Q: What does WC give for HfIr3 (Pm-3m)?
A: The calculated band gap is 0.00 eV.

Q: What does HSE06 give for tetragonal In$_4$AuPdSc$_6$ (#139)?
A: The calculated band gap is 0.00 eV.

Task: estimate the DD-r2SCANH result for lithium niobate-type ZnGeO$_3$.
Answer: calculated band gap 4.71 eV

Task: estimate the HSE06 result for orthorhombic AgYPbS$_2$Se (#63).
Answer: calculated band gap 1.89 eV

Task: estimate the r2SCAN+D3(BJ)-ATM result for RbBa2TaO5 (Immm).
Answer: calculated band gap 3.76 eV

Task: estimate the AM05 result for C54-TiSi$_2$ (-3.6% (001) biaxial strain, out-of-plane dimension fixed).
Answer: calculated band gap 0.00 eV
Experimentally, unstrained TiSi2 (face-centred orthorhombic, Fddd) has a band gap of 0 eV (a metal, no gap).

Q: What does HISS give for tetragonal Sc$_2$BaO$_2$ (#139)?
A: The calculated band gap is 0.00 eV.

Task: estimate the HSE06 result for monoclinic AlIn$_3$N$_3$As (#8).
Answer: calculated band gap 0.60 eV

Q: What does HSE06 give for monoclinic SnCdSr$_4$P$_2$As$_2$ (#6)?
A: The calculated band gap is 1.17 eV.

Q: What does sX-LDA give for rhombohedral VGa$_3$O$_7$ (#160)?
A: The calculated band gap is 4.99 eV.

Task: estimate the TASK result for rhombohedral InScS$_2$ (#166) (-1.5% (0001) biaxial strain, out-of-plane dimension fixed).
Answer: calculated band gap 0.97 eV

Q: What does HSE06 give for CsCaSbBr6 (P312)?
A: The calculated band gap is 3.87 eV.

Task: estimate the LDA result for MgZn3O4 (Cmmm).
Answer: calculated band gap 1.45 eV
Experiment gives Mg0.25Zn0.75O (alloy, wurtzite, P63mc) a band gap of 3.8 eV (film, 300 K, optical absorption).

Task: estimate the DD-r2SCANH result for monoclinic Nb$_2$O$_5$ (#12) (+1.6% uniaxial deformation along [100]).
Answer: calculated band gap 5.11 eV
When unstrained Nb2O5 (amorphous) is measured, the band gap is 3.4 eV.

Q: What does TASK give for trigonal ordered MgSe$_{0.5}$S$_{0.5}$ (#156) (superlattice, 2/2 stacking)?
A: The calculated band gap is 5.30 eV.

Task: estimate the r2SCAN result for orthorhombic ordered Si$_{0.5}$Sn$_{0.5}$ (#51) (ε$_{biax}$ = +3.6% in the (001) plane).
Answer: calculated band gap 0.00 eV

Task: estimate the HSE06 result for KNaAg2C4N4 (P2/m) (at 6 GPa).
Answer: calculated band gap 3.70 eV

Task: estimate the HSE06 result for hexagonal NiRu$_5$ (#187) (+3.6% uniaxial deformation along [1$\bar{1}$00]).
Answer: calculated band gap 0.00 eV

Q: What does DD-r2SCANH give for Fr₂AsIBr₄ (I4mm, no. 107) (in the unit cell of Fr₂PIBr₄)?
A: The calculated band gap is 4.30 eV.

Task: estimate the PBEsol result for tetragonal LiBa$_2$ (#140).
Answer: calculated band gap 0.00 eV

Q: What does DSH give for orthorhombic V$_2$Mg$_3$O$_8$ (#64) (ε$_{biax}$ = +1.5% in the (100) plane)?
A: The calculated band gap is 6.77 eV.
As measured, unstrained V2Mg3O8 (Cmce) has an optical gap of 3.85 eV (fundamental absorption boundary, optical absorption).

Task: estimate the HSE06 result for monoclinic BaP$_3$ (#12) (ε$_{biax}$ = +1% in the (100) plane).
Answer: calculated band gap 1.19 eV

Q: What does HSE06 give for tetragonal Al$_4$FeCr$_3$ (#123) (remark: not the ground state)?
A: The calculated band gap is 0.00 eV.

Q: What does HSE06 give for KCdIrH6 (F-43m)?
A: The calculated band gap is 4.55 eV.